Computed values

AgSe (Cccm, No. 66) was studied in LDA (remark: doubtful), where its lattice constant a equals 4.987 Å.

Within PBE, Mn₃Sn (I4/mmm, No. 139) (+2.4% biaxial strain in the (001) plane) is found to have a magnetization M of 0.23 μ_B/atom.

LiFeS₂ (P3̄m1, No. 164) was studied in rev-vdW-DF2, where its mean density of states in a window of roughly ±0.2 eV centred on EF equals 0.851 states/eV per atom, its average Fermi velocity equals 1.317 10⁵ m/s, its near-EF spin polarization equals -90.47 % and its maximum local spin moment equals 0.898 μ_B.

Experiment gives unstrained Si3N4 (P31c) a volume of 10.49 Å³/atom (diffraction). Within GFN1-xTB (tight binding), alpha-Si3N4 (P31c) (-1.5% biaxial strain in the (11-20) plane) is found to have an atomic volume of 11.2 Å³ per atom.

In5Bi3 (I4/mcm) (-1% uniaxial strain along [110]) was studied in optB88-vdW, where its mean density of states in a window of roughly ±0.4 eV centred on EF equals 0.472 states/eV per atom.

Within MACE-MPA-0 (machine-learned potential), LaScB₂O₆ (R3̄, No. 148) (+0.75% uniaxial strain along [11-20]) is found to have an atomic volume of 12.1 Å³ per atom.

Within PBEsol, AgCuPdSn (Pm, No. 6) is found to have an atomic volume of 15.9 Å³ per atom.

Within PBE, PtPdNi₂Si₄ (Pm, No. 6) (+1.5% uniaxial strain along [010], other dimensions held) is found to have a theoretical bandgap energy of 0.00 eV.

Within r²SCAN, iron selenide (FeSe) (Cmme, No. 67) (+1% biaxial strain in the (001) plane) is found to have a magnetization M of 0.00 μ_B/atom.

Zr2NbCN2 (P-3m1) was studied in PET-OMat-S (machine-learned potential) (remark: without LO-TO splitting), where its highest-frequency Γ mode without LO–TO splitting equals 584 1/cm.

Within PBEsol, ordered Ga₀.₇₅Al₀.₂₅N (P4̄3m, No. 215) (+0.5% uniaxial strain along [111]) is found to have a static dielectric constant of 9.9.

Within r²SCAN, Ge₃SeTe₂ (C2/m, No. 12) (at 4 GPa) is found to have an atomic volume of 23.5 Å³ per atom.

Within r²SCAN, CrTi₃HfN₅ (I4mm, No. 107) is found to have a mean density of states in a window of roughly ±0.2 eV centred on EF of 0.351 states/eV per atom, a near-EF spin polarization of -8.30 % and a maximum local spin moment of 2.259 μ_B.

MnFePt₂ (Pmmm, No. 47) was studied in PBEsol (remark: not the ground state), where its magnetization M equals 1.86 μ_B/atom.

zinc tin nitride (ZnSnN₂) (R3m, No. 160) (-2% biaxial strain in the (0001) plane) was studied in PET-OMAD-S (machine-learned potential), where its strain energy per atom equals 10.78 meV per atom and its avg. in-plane stress (+ = tension) equals -6.533 GPa.

PbGe (I4̄m2, No. 119) was studied in PBEsol, where its atomic volume equals 24.9 Å³ per atom.